W₂MoS₅Se (Cm, #8) | PBE+D3(BJ) | volume: 17.7 Å³/atom
AgPb₃ (Fm3̄m, #225) | GGA-PBEsol | volume: 26.6 Å³/atom
As₂Sb₂SeTe₅ (Pm, #6) | PET-OMat-S+D3(BJ) (machine-learned potential) | volume: 28.4 Å³/atom
PtS₂ (Pnnm, #58) | revPBE | volume: 18.7 Å³/atom; vs experiment: PtS2 (P-3m1): volume = 18.26 Å³/atom (diffraction)
Mg4Ag5Cd (P4/mmm) | GGA-PBE | volume: 18.7 Å³/atom
YInHf2O7 (C2) | GGA-PBEsol | volume: 15.4 Å³/atom
HfZrS₄ (I4̄m2, #119) | r²SCAN | volume: 23.7 Å³/atom
LaBiAl₂O₆ (P4/mmm, #123) | GGA-PBEsol | volume: 10.7 Å³/atom
Co4Ni3PtB4 (Amm2) | PET-OMat-S (machine-learned potential) | volume: 9.2 Å³/atom
Hf₂TiSi₃C₆ (P31m, #157) | SevenNet-0 (machine-learned potential) | volume: 12.4 Å³/atom
In₂TeS (Pmn2₁, #31) | GGA-PBEsol | volume: 26.9 Å³/atom
MgHgSi2O6 (R3) | MACE-MPA-0 (machine-learned potential) | volume: 10.2 Å³/atom
Rb₂CrF₆ (Fm3̄m, #225) | MACE-MPA-0 (machine-learned potential) | volume: 20.6 Å³/atom; vs experiment: volume = 17.20 Å³/atom (diffraction)
Na₂Ag₄NbBiTe₈ (Amm2, #38) | PET-OMAD-S (machine-learned potential) | volume: 34.2 Å³/atom
NbMoS4 (Cm) | rVV10 | volume: 19.1 Å³/atom
GeSiO₄ (C222₁, #20) | GGA-PBEsol | volume: 14.5 Å³/atom
Cd₄SeS₂Te (Pm, #6) | PET-OMat-S (machine-learned potential) | volume: 29.4 Å³/atom
CoMn (R3̄m, #166) | MEAM (force field) | volume: 11.5 Å³/atom
SiC (P6̄m2, #187) | GFN1-xTB (tight binding) | volume: 11.7 Å³/atom; vs experiment: SiC (R3m): volume = 10.33 Å³/atom (diffraction)
Zr₂TiSe₆ (C2/m, #12) | rev-vdW-DF2 | volume: 23.9 Å³/atom
Al₂InGa₉Se₃S₉ (P31m, #157) | MACE-MPA-0+D3(BJ) (machine-learned potential) | volume: 23.3 Å³/atom
KAlF₄ (P4/mbm, #127) | PET-MAD-S 1.6 (machine-learned potential) | volume: 13.0 Å³/atom; vs experiment: volume = 13.06 Å³/atom (diffraction)
Si₃C₂Ge (P3m1, #156) | MACE-MPA-0 (machine-learned potential) | volume: 14.2 Å³/atom
In₄PN₃ (P4̄3m, #215) | r²SCAN | volume: 17.8 Å³/atom
GaAl₂P₃ (Imm2, #44) | PET-OMat-S (machine-learned potential) | volume: 20.9 Å³/atom
BiSbSeTe2 (C2/m) | PBE+D3(BJ) | volume: 30.8 Å³/atom
Cd2STe (P3m1) | Stillinger-Weber (force field) | volume: 29.1 Å³/atom
AgAuAs₂O₆ (C2/c, #15) | GGA-PBE | volume: 19.3 Å³/atom
Al3InO6 (Cm) | SevenNet-l3i5 (machine-learned potential) | volume: 10.9 Å³/atom
zinc-blende CdSe (F-43m) | GGA-PBEsol | volume: 28.2 Å³/atom; vs experiment: CdSe (P63mc): volume = 28.05 Å³/atom (diffraction)
SnGeSi₁₀ (P1, #1) | PET-OMat-S (machine-learned potential) | volume: 21.7 Å³/atom
BiTeI (P3m1, #156) | PET-OMAD-S+D3(BJ) (machine-learned potential) | volume: 34.2 Å³/atom